First-principles data

K4Th3O8 (R-3m) was studied in PBE, where its mean atomic volume equals 20.0 Å³ per atom.
R-Nb2O5 (C2/m) was studied in HSE06, where its mean atomic volume equals 13.9 Å³ per atom. In the lab, it shows a volume of 14.64 Å³/atom (diffraction).
Within r2SCAN, Zr2TiNi9 (R-3m) is found to have a mean atomic volume of 12.3 Å³ per atom.
LaPd3Ga2 (P6/mmm) was studied in r2SCAN, where its mean atomic volume equals 18.3 Å³ per atom.
CoPS (Pmn21) was studied in r²SCAN+rVV10, where its mean atomic volume equals 13.3 Å³ per atom.
Within r2SCAN, ScCsCl3 (P63/mmc) is found to have a mean atomic volume of 28.4 Å³ per atom.
PtTaSi (P-62m) was studied in r2SCAN, where its mean atomic volume equals 15.1 Å³ per atom.
Within LDA, Ni2Si3 (P-3m1) is found to have a mean atomic volume of 12.2 Å³ per atom.
SrAlBO4 (P21/c) was studied in r2SCAN, where its mean atomic volume equals 11.5 Å³ per atom.
Within r2SCAN, SrAgF4 (I4/mcm) is found to have a mean atomic volume of 15.4 Å³ per atom.
TbCoBeSi (Cmcm) was studied in PBE, where its mean atomic volume equals 15.5 Å³ per atom.
YNi12Si6 (R-3m) was studied in PBE, where its mean atomic volume equals 12.7 Å³ per atom.